Calculated properties

formula	space group	system	functional	remark	result	measured
NbO4W	I4_1md	-	PBEsol	-	density of states within about 0.4 eV of the Fermi energy 0.331 states/eV per atom; modulus of rigidity (Hill average) 108.1 GPa; VRH Young's modulus 287.4 GPa; elastic stiffness constant C11 543.4 GPa; elastic stiffness constant C12 99.57 GPa; elastic stiffness constant C13 206.0 GPa	-
CrN3Ti2	C2/m	Bi_Ti (site 2 of 3), doped with 25% bismuth	r2SCAN+rVV10	-	density of states within about 0.4 eV of the Fermi energy 0.253 states/eV per atom; spin polarisation near the Fermi level 43.64 %; total spin magnetic moment of the cell 5.715 μ_B; largest single-site spin moment (m_max) 2.503 μ_B	-
Ta2NbWS8	P3m1	Cl substituting for S (site 4 of 8), 1 in 32	HSE06	doubtful: the cells may differ in a second way, such as a distortion that only some of them made, so their differences needn't come from the stated change	density of states within about 0.4 eV of the Fermi energy 0.342 states/eV per atom	-
Ag5Pd2	C2/m	neutral V_Ag (site 3 of 3), 28-atom host supercell	MS1	-	density of states within about 0.4 eV of the Fermi energy 0.290 states/eV per atom	-
MoP3TaW	P-6m2	-	HSE06	-	density of states within about 0.4 eV of the Fermi energy 0.360 states/eV per atom	-
N4Nb2VZr	Pmm2	-	r2SCAN+SOC	-	density of states within about 0.4 eV of the Fermi energy 0.391 states/eV per atom	-
Ca3LaNi8	R3m	-	r2SCAN	-	density of states within about 0.4 eV of the Fermi energy 0.753 states/eV per atom	-
iron hemiboride	I4/mcm	-	BEEF-vdW	-	density of states within about 0.4 eV of the Fermi energy 0.736 states/eV per atom; spin polarisation near the Fermi level -24.64 %; largest single-site spin moment (m_max) 2.022 μ_B	ordered moment = 1.9 μB (tetragonal CuAl2-type, for Fe)